Calculated properties

According to PET-OMat-S (machine-learned potential), rhombohedral InCrO$_{3}$ (R3c) has a mean atomic volume of 11.5 Å³ per atom.

According to rev-vdW-DF2, rhombohedral SnSTe (R3m) (at 2 GPa) has a density of states N(E) averaged over approximately E$_{F}$ ± 0.2 eV of 0.632 states/eV per atom and a mean Fermi velocity ⟨v$_{F}$⟩ of 6.368 10⁵ m/s.

At the PBEsol level, rhombohedral GaAlO$_{3}$ (R3c) shows a m$_{e}$* of 0.33 mₑ.

At the PBEsol level, rutile hafnium oxide (+1.6% biaxial strain in the (001) plane, other dimensions held) shows a lowest optical phonon frequency at Γ (imaginary shown as negative) of 95.15 cm^-1, an average high-frequency dielectric constant of 4.712, a static refractive index n(0) averaged over directions of 2.171 and a birefringence (n$_{e}$ − n$_{o}$) of 0.138. Experiment gives unstrained HfO2 (phase not stated) an electronic permittivity of 4 (refractive index squared) and a refractive index of 1.95 (infrared).

At the MACE-MPA-0 (machine-learned potential) level, AgPb (Pm-3m) shows a compression modulus of 45 GPa.

According to PBEsol, orthorhombic YZrNO$_{2}$ (Pmma) has a m$_{h}$* (harmonic average over directions) of 0.490 mₑ.

According to PBE0@PBE, orthorhombic ordered MgS$_{0.25}$Se$_{0.5}$Te$_{0.25}$ (Pmm2) has a theoretical E$_{g}$ of 3.31 eV.

At the LDA level, orthorhombic ordered Sn$_{0.5}$Ge$_{0.5}$N (Ima2) (-0.75% biaxial strain in the (001) plane) shows a theoretical E$_{g}$ of 0.73 eV.

At the PBE level, tetragonal KMnP (P4/nmm) (at 4 GPa) (remark: not the ground state) shows a net magnetization of 0.43 μB/atom.

At the WC level, orthorhombic Co$_{2}$Cu$_{2}$Al (Imm2) (-0.5% uniaxial strain along [100]) shows a net magnetization of 0.51 μB/atom.

At the SevenNet-0 (machine-learned potential) level, InGa3O6 (Cm) (+2.25% uniaxial strain along [010]) shows a mean atomic volume of 12.0 Å³ per atom.

At the GLLB-SC level, Ruddlesden-Popper Sr$_{2}$ZrO$_{4}$ (-2.4% uniaxial strain along [001], other dimensions held) (remark: doubtful) shows a m$_{e}$* of 0.62 mₑ.

At the PBE level, fcc silver shows a mean atomic volume of 17.8 Å³ per atom. Measurements on it find a volume of 17.05 Å³/atom (293 K, diffraction).

According to PET-OMat-S (machine-learned potential), rhombohedral Ti$_{2}$CN (R-3m) (+0.75% biaxial strain in the (0001) plane) has an E$_{strain}$ of 1.823 meV atom⁻¹ and an average in-plane stress (σ$_{xx}$ + σ$_{yy}$)/2 (tensile > 0) of 3.911 GPa.

At the LDA level, orthorhombic MnCoB$_{2}$ (Pmn2$_{1}$) (+0.5% uniaxial strain along [100]) shows a net magnetization of 0.49 μB/atom. Experimentally, unstrained Co0.5Mn0.5B (alloy, Pnma) has a saturation moment per atom of 0.4245 μB (VSM).

At the LDA level, In2Ga2NAs3 (Pm) (+1% biaxial strain in the (100) plane, other dimensions held) shows a theoretical E$_{g}$ of 0.00 eV.